Simulation summary

Formula, Space group, Case, lab value, Functional, Result
HgS, P63mc, -, "HgS (cinnabar, P3121): density = 8.1 g/cm³", PBEsol, lattice constant a 4.165 Å; lattice constant c 20.39 Å; density 7.565 g/cm³; mean distance to the nearest neighbour 2.549 Å; shortest distance from Hg to its first shell of neighbours 2.549 Å; longest distance from Hg to its first shell of neighbours 2.556 Å
Ni3IrGe2Si2, I4mm, -3% uniaxial strain along [110], -, PBE, lattice constant a 4.622 Å; lattice constant c 9.829 Å; density 9.024 g/cm³; mean distance to the nearest neighbour 2.432 Å; shortest distance from Si to its first shell of neighbours 2.448 Å; longest distance from Si to its first shell of neighbours 2.467 Å
Ag4Mn2O5, "Fddd, no. 70", -, -, PBE+U, lattice constant a 5.832 Å; lattice constant b 9.564 Å; lattice constant c 21.44 Å
W2MoS3Se3, -, "free-standing 2D crystal, -1.2% uniaxial strain in its plane, at right angles to a shortest lattice vector", -, PBEsol, lattice constant a 3.214 Å; lattice constant b 16.43 Å; mean distance to the nearest neighbour 2.427 Å; height between the outermost atoms 3.437 Å; shortest distance from W to its first shell of neighbours 2.376 Å; longest distance from W to its first shell of neighbours 2.523 Å
Fe5B2Si, "I4/mcm, no. 140", -, "a = 5.54, c = 10.32 Å (Cr5B3 type)", PBE, lattice constant a 5.507 Å; lattice constant c 10.30 Å; density 6.994 g/cm³; mean distance to the nearest neighbour 2.101 Å; shortest distance from Si to its first shell of neighbours 2.359 Å; longest distance from Si to its first shell of neighbours 2.575 Å
chromia, "R-3c, no. 167", -2.25% uniaxial strain along [0001], "unstrained Cr2O3 (R-3c): density = 5.21 g/cm³ (specific gravity); unstrained Cr2O3 (rhombohedral, R-3c): a = 4.959, c = 13.594 Å", PBEsol, lattice constant a 4.894 Å; lattice constant c 13.43 Å; density 5.437 g/cm³; mean distance to the nearest neighbour 1.938 Å; shortest distance from Cr to its first shell of neighbours 1.938 Å; longest distance from Cr to its first shell of neighbours 1.995 Å
cubic lead hafnate, -, at 6 GPa, -, PBE, lattice constant a 4.106 Å; density 10.40 g/cm³; mean distance to the nearest neighbour 2.223 Å; shortest distance from O to its first shell of neighbours 2.053 Å; longest distance from O to its first shell of neighbours 2.053 Å; change in volume -3.294 %
Nb2Ti3W3N8, "P3m1, no. 156", +3% biaxial strain in the (0001) plane, -, r2SCAN, lattice constant a 2.979 Å; lattice constant c 22.25 Å; density 9.642 g/cm³; mean distance to the nearest neighbour 2.188 Å; shortest distance from W to its first shell of neighbours 2.160 Å; longest distance from W to its first shell of neighbours 2.213 Å
InGaAsSb, "R3m, no. 160", at 6 GPa, -, PBE, lattice constant a 4.240 Å; lattice constant c 20.77 Å; density 5.873 g/cm³; mean distance to the nearest neighbour 2.507 Å; shortest distance from In to its first shell of neighbours 2.598 Å; longest distance from In to its first shell of neighbours 2.767 Å
ordered Ga0.5Al1.5O3, "Cm, no. 8", +0.75% biaxial strain in the (001) plane, -, PBEsol, lattice constant a 12.04 Å; lattice constant b 2.983 Å; lattice constant c 5.660 Å; density 4.150 g/cm³; mean distance to the nearest neighbour 1.804 Å; shortest distance from O to its first shell of neighbours 1.764 Å
HfVO4, "Pc, no. 7", -1.5% biaxial strain in the (010) plane, -, PBEsol, lattice constant a 4.820 Å; lattice constant b 4.941 Å; lattice constant c 5.219 Å; density 7.892 g/cm³; mean distance to the nearest neighbour 1.885 Å; shortest distance from Hf to its first shell of neighbours 2.042 Å
GeSnO3, Amm2, at 7.5 GPa, -, PBE, lattice constant a 3.934 Å; lattice constant b 5.752 Å; lattice constant c 5.735 Å; density 6.126 g/cm³; mean distance to the nearest neighbour 1.964 Å; shortest distance from Sn to its first shell of neighbours 1.983 Å
K3NaMnCl6, "R-3c, no. 167", no spin, "K3NaMnCl6 (R-3c): a = 12.097, c = 13.956 Å (diffraction)", LDA, lattice constant a 11.33 Å; lattice constant c 13.26 Å; density 2.758 g/cm³; mean distance to the nearest neighbour 2.536 Å
Y2TaNbO8, "C2, no. 5", -3% uniaxial strain along [010], -, r2SCAN, lattice constant a 7.070 Å; lattice constant b 10.65 Å; lattice constant c 5.111 Å; density 6.637 g/cm³; mean distance to the nearest neighbour 1.962 Å; shortest distance from Ta to its first shell of neighbours 1.869 Å
BaSrF2Cl2, "Imma, no. 74", +1% uniaxial strain along [010], -, PBE, lattice constant a 6.073 Å; lattice constant b 6.184 Å; lattice constant c 14.29 Å; density 4.131 g/cm³; mean distance to the nearest neighbour 2.765 Å; shortest distance from Ba to its first shell of neighbours 2.681 Å
NbWSe4, "P-6m2, no. 187", -1.5% uniaxial strain along [1-100], -, r2SCAN+rVV10, lattice constant a 3.346 Å; lattice constant c 13.02 Å; density 7.718 g/cm³; mean distance to the nearest neighbour 2.553 Å; shortest distance from Se to its first shell of neighbours 2.534 Å; longest distance from Se to its first shell of neighbours 2.582 Å